DFT results

Task: estimate the DFT (PBEsol) result for ordered Si0.5Sn0.5 (R3m, #160) (-1% biaxial strain in the (0001) plane).
Answer: lattice strain perpendicular to the (0001) planes 0.455 %

Experiment gives SnCu4Mg (F-43m) a = 7.042 Å.
Task: estimate the DFT (PBE) result for SnCu4Mg (F-43m, #216).
Answer: unit cell dimension a 7.095 Å, ρ 7.386 g cm⁻³ and mean NN distance 2.646 Å

In the lab, SnBaO3 (Pm-3m) shows a smallest direct gap of 3.57 eV (cubic perovskite, single crystal, 300 K, STEM-EELS).
Task: estimate the RPBE result for cubic SnBaO3.
Answer: computed lowest direct bandgap 1.387 eV

Task: estimate the GFN1-xTB (tight binding) result for Ti6CN5 (C2/m, #12) (+1.5% biaxial strain in the (001) plane).
Answer: average volume per atom 9.5 Å³ per atom

Q: What does DFT (PBEsol) give for Al2O3 (R3m, #160) (-1.2% uniaxial strain along [0001])?
A: The mean transverse strain ε_trans is 0.208 %.

Q: What does DFT (PBE) give for GeAs2STe3 (Imm2, #44)?
A: The average volume per atom is 27.8 Å³ per atom.

Task: estimate the r2SCAN meta-GGA result for beta-Sn.
Answer: electronic density of states near the Fermi level (within about 0.2 eV) 0.447 states/eV per atom and mean Fermi speed 13.27 10⁵ m/s

Task: estimate the GW (G₀W₀@PBE) result for BiTeF (P63mc, #186).
Answer: computed lowest direct bandgap 1.870 eV

Task: estimate the DFT (PBEsol) result for ordered Ta0.5Nb0.5SF2 (P4/mmm, #123) (-2% uniaxial strain along [100]).
Answer: cell parameter along the c axis 9.354 Å, ρ 4.563 g cm⁻³, mean NN distance 2.080 Å, shortest center-to-vertex distance in the Nb coordination polyhedron 1.985 Å, longest center-to-vertex distance in the Nb coordination polyhedron 2.028 Å and mean transverse strain ε_trans 0.119 %

Measurements on TiO2 (P42/mnm) find a shear modulus of 111.6 GPa (Hill average of measured elastic constants), a Young's modulus of 290 GPa (rutile) and a Poisson's ratio of 0.278 (rutile, single crystal, 298 K, Hill average from single-crystal constants, ultrasonic pulse).
Task: estimate the MACE-MPA-0+D3(BJ) (machine-learned potential) result for rutile TiO2 (P42/mnm).
Answer: Hill-averaged shear modulus GH 99.84 GPa, E_VRH 258.2 GPa, relative total energy (P3121 phase taken as zero) -123.0 meV per atom and ν (Hill average) 0.293

Task: estimate the DFT (PBEsol) result for WV (Cmmm, #65).
Answer: DOS(EF) 0.880 states/eV per atom and mean Fermi speed 5.054 10⁵ m/s

Q: What does DFT (PBEsol) give for AuK2As (Cmcm, #63) (remark: doubtful)?
A: The hole effective mass (harmonic mean over directions) is 1.397 m_e.

Task: estimate the DFT (PBEsol) result for NbTiO4 (I-4m2, #119) (at 7.5 GPa).
Answer: DOS(EF) 0.635 states/eV per atom

Task: estimate the r2SCAN meta-GGA result for ordered Hf0.25Ti0.5Zr0.25Si (Pmmm, #47) (on the lattice of HfTi2VSi4).
Answer: electronic density of states near the Fermi level (within about 0.2 eV) 0.481 states/eV per atom

Task: estimate the DFT (PBEsol) result for CoPbOSe (Cmcm, #63).
Answer: ρ 8.229 g cm⁻³, mean NN distance 2.232 Å, unit cell dimension a 3.956 Å, b lattice parameter 12.22 Å, cell parameter along the c axis 6.027 Å and average Pb-site bond length (10 nearest neighbors) 3.016 Å

Experiment gives unstrained MgKF3 (Pm-3m) a volume of 12.70 Å³/atom (diffraction).
Task: estimate the PET-OMat-S (machine-learned potential) result for cubic perovskite MgKF3 (+1.5% uniaxial strain along [110]).
Answer: average volume per atom 13.4 Å³ per atom

In the lab, AlCu3 (phase not stated) shows a formation enthalpy of -16.8 kcal/mol (298 K).
Task: estimate the LAK result for D03 AlCu3.
Answer: heat of formation -0.16 eV atom⁻¹

Q: What does HSE06 hybrid DFT give for WRuO5 (I4mm, #107)?
A: The total magnetic moment per atom is 0.29 Bohr magnetons per atom.

Q: What does r2SCAN meta-GGA give for SmCo2Al3 (P6/mmm) (+1.5% biaxial strain in the (0001) plane, other dimensions held) (remark: doubtful)?
A: The electronic density of states near the Fermi level (within about 0.2 eV) is 1.130 states/eV per atom and the spin polarisation of the electronic states near the Fermi level is 15.14 %.

Task: estimate the DFT (PBEsol) result for GaB3As3Sb (Pmm2).
Answer: average volume per atom 16.8 Å³ per atom

Q: What does DFT (PBEsol) give for ScMn2AlC (P4/mmm) (spins alternating (110) planes)?
A: The electronic density of states near the Fermi level (within about 0.4 eV) is 0.768 states/eV per atom, the maximum local spin moment is 1.678 μB and the total energy relative to the ferromagnetically initialized calculation is -9.29 meV per Mn atom.

Task: estimate the PBE+D3(BJ) result for CdSiO3 (C2/m, #12) (on the lattice of HgSiO3).
Answer: mean NN distance 1.767 Å and average Cd-site bond length (5 nearest neighbors) 2.303 Å

Task: estimate the DFT (PBE) result for Cu7NaO4 (C2/m, #12) (+4.5% shear strain between [010] and [001]).
Answer: computed lowest direct bandgap 0.777 eV

Q: What does DFT (PBEsol) give for FeRuBi2O6 (R3, #146) (+1% biaxial strain in the (0001) plane)?
A: The spin polarisation of the electronic states near the Fermi level is 20.12 %, the maximum local spin moment is 3.604 μB, the strain energy per atom is 1.703 meV per atom and the mean in-plane normal stress in the tension-positive convention is 2.439 GPa.